Calculated properties

formula  space group  case  theory  remark  result  experiment
Hg2STe  P3m1  -1% biaxial strain in the (0001) plane  DFT (PBEsol)  -  E(ε) − E(0) 1.605 meV/atom; avg. in-plane stress (+ = tension) -0.754 GPa  -
Sn2PbSi  P3m1, trigonal  lattice parameters set to Sn2GeSi values  DFT (LDA)  -  DOS near E_F (about ±0.2 eV) 0.191 states/eV per atom; average Fermi velocity 4.218 10⁵ m/s  -
barium monoselenide  Fm-3m, cubic  lattice parameters set to BaTe values  GW (G0W0@PBE)  -  calculated direct band gap 3.298 eV  unstrained BaSe (NaCl structure, Fm-3m): smallest direct gap 3.66 eV (2 K, at X)
ordered ScTe0.5Se0.5  P3m1, trigonal  (0001) plane strained biaxially by +1.6%  PBE+D3(BJ)  doubtful: the average over energy may be far from the value at the Fermi level itself, and can even change the other way  DOS near E_F (about ±0.4 eV) 0.598 states/eV per atom  -
In5AlP6  P-4m2, tetragonal  at p = 1.5 GPa  SCAN  -  effective mass of electrons 0.12 mₑ  -
Ca3TiCAs2  P-6m2, hexagonal  -  rSCAN  -  total magnetic moment per atom 0.20 μB/atom  -
germanium(II) sulfide  -  ultrathin sheet  RPBE  -  E_vac − E_CBM 3.17 eV  -
CsRbGeI6  F-43m  -  DFT (PBEsol)  -  ΔH_f -0.98 eV atom⁻¹  -
ErMn4Cu3O12  Im-3  -  PBE+U  -  ΔH_f -1.84 eV atom⁻¹  -
ordered Sn0.2Si0.8C  R3m, rhombohedral  -  PET-OMAD-S+D3(BJ) (machine-learned potential)  -  bulk modulus B_0 199 GPa  -
LiCuTa2O6  R32, rhombohedral  -  SCAN  -  calculated E_gap 1.03 eV  -
Ba3MgMnO6  R-3c  -  PBE+U  -  maximum site-projected spin moment 3.150 μ_B  -
SrPbZrOsO6  I-4, tetragonal  -  DFT (PBEsol)  -  cell volume per atom 13.1 Å³/atom  -
Ge2ZrTiO6  Pmm2, orthorhombic  -  DFT (r2SCAN)  -  effective mass of electrons 0.42 mₑ  -
Al4PAs2Sb  P3m1  -  hybrid DFT (HSE06)  -  calculated direct band gap 1.151 eV  -
ordered LiCl0.5Br0.5  P3m1, trigonal  (0001) plane strained biaxially by +2%  DFT (PBEsol)  -  cell volume per atom 22.6 Å³/atom  -
Pt8In2Te  P4/mmm, tetragonal  (001) plane strained biaxially by -4.5%  DFT (PBEsol)  -  DOS near E_F (about ±0.4 eV) 0.485 states/eV per atom; E(ε) − E(0) 52.30 meV/atom; avg. in-plane stress (+ = tension) -12.24 GPa  -
Li2Ca2SbAs  Pmm2  -  DFT (PBE)  -  cell volume per atom 23.9 Å³/atom  -
LaMnCu2  P4/mmm  -  DFT (PBEsol)  not the ground state  ρ 7.831 g/cm³; mean nearest-neighbor separation 2.686 Å; unit-cell edge length a 3.135 Å; c 6.924 Å; mean bond length between the Cu site and its 13 nearest neighbours 2.905 Å  -
TiSnSe4  P2/m  -  optB88-vdW  -  lowest optical-branch frequency at the BZ center (negative for an imaginary mode) -35.76 cm-1  -
LuGaAl2O6  R3, rhombohedral  -  HSE06@PBE  -  calculated E_gap 5.63 eV  -
ordered NiSi0.25Ge0.75  Pm, monoclinic  (001) plane strained biaxially by -2%  DFT (r2SCAN)  -  DOS near E_F (about ±0.2 eV) 0.312 states/eV per atom; E(ε) − E(0) 9.024 meV/atom; avg. in-plane stress (+ = tension) -5.478 GPa  -
ordered Sn0.5Ge0.5Se  R-3m, rhombohedral  [11-20] axis strained uniaxially by +1.2%  DFT (PBEsol)  -  cell volume per atom 24.0 Å³/atom  -
Ga4N  P-43m, cubic  -  DFT (LDA)  -  cell volume per atom 15.7 Å³/atom  -
rock-salt cadmium monosulfide  -  input structure: Pmmn, No. 59  DFT (LDA)  doubtful: it includes the strain energy of another functional's geometry  relative energy vs. the sphalerite-type polymorph 55.02 meV/atom  -
MnNiCl4  Cmmm  +1.5% shear strain between [001] and [010]  PW91  doubtful: the gap is so narrow that the bands may be crossed or inverted  calculated E_gap 0.12 eV  -
Hg3AsSe4I  P63mc  -  RPBE  -  calculated E_gap 1.50 eV  optical gap 2.13 eV (taken as an indirect gap, at an unstated temperature, from a Tauc plot of absorption, on a single crystal)
Cd4Se2STe  Pmm2, orthorhombic  [100] axis strained uniaxially by +3%  PET-OMAD-S (machine-learned potential)  -  E(ε) − E(0) 3.500 meV/atom; uniaxial stress (tension positive) 1.292 GPa  -
Y2ScInN4  C2/m  -2.4% uniaxial strain along [001]  PET-MAD-S 1.6+D3(BJ) (machine-learned potential)  -  cell volume per atom 13.0 Å³/atom  -
beta-trigermanium tetranitride  -  -  DFT (PBE)  -  lowest optical-branch frequency at the BZ center (negative for an imaginary mode) 106.4 cm-1  -
WNi2Al  Fm-3m  -  DFT (PBEsol)  without LO-TO splitting  maximum zone-center phonon frequency (no LO-TO splitting) 310 cm-1  -
Zr4GeO10  Immm, orthorhombic  -  DFT (r2SCAN)  -  ΔH_f -3.12 eV atom⁻¹  -